Simulation summary

In experiments on Si3N4 (P63/m), the formation enthalpy is -828 kJ/mol, or -1.226 eV/atom (powder, 298.15 K, fluorine combustion calorimetry). r²SCAN gives β-Si3N4 (remark: doubtful: it includes the strain energy of another functional's geometry) an energy of formation of -1.22 eV per atom.
HSE06@PBE gives monoclinic NaN3 (at 3 GPa) a calculated smallest direct gap of 5.993 eV.
Measurements on PbS (Fm-3m) find a Poisson's ratio of 0.28 (rock salt, ultrasonic sound velocity), a longitudinal speed of sound of 3.77 km/s (galena), a transverse speed of sound of 2.05 km/s (from the shear modulus and density) and a Debye temperature of 225 K (cubic NaCl, calorimetric, three-dimensional Debye fit, 50 K to room temperature). GGA-PBEsol gives galena (PbS) in Fm-3m (started as Pmmn) a Poisson's ratio (Hill average) of 0.267, a longitudinal speed of sound in a polycrystal of 3.677 km/s, a transverse speed of sound in a polycrystal of 2.072 km/s and an elastic Debye temperature of 232.5 K.
Experiment gives AlN (hexagonal, P63mc) a bulk modulus of 207.9 GPa. GGA-PBEsol gives AlN in F-43m a bulk modulus of 200 GPa.
r²SCAN predicts that Mg2ZnO3 in Immm, orthorhombic (-2.4% biaxial strain parallel to (010), zero out-of-plane strain) has a calculated band gap of 3.98 eV.
When unstrained CdTe (hexagonal, P63mc) is measured, a = 4.57, c = 7.47 Å. When unstrained CdTe (wurtzite, P63mc) is measured, the density is 5.9 g/cm³ (300 K). GGA-PBEsol predicts that wurtzite CdTe in P63mc (+0.5% uniaxial strain along [1-100]) has a lattice constant a of 4.583 Å, a lattice constant c of 7.486 Å, a density of 5.874 g/cm³, a mean distance to the nearest neighbour of 2.802 Å, a shortest distance from Te to its first shell of neighbours of 2.802 Å and a longest distance from Te to its first shell of neighbours of 2.806 Å.
MEAM (force field) predicts that Ni2Cu5 in R-3m, rhombohedral has a volume of 11.5 Å³ per atom.
r²SCAN gives Sc4YInN6 in Pm, monoclinic an energy of formation of -1.74 eV per atom.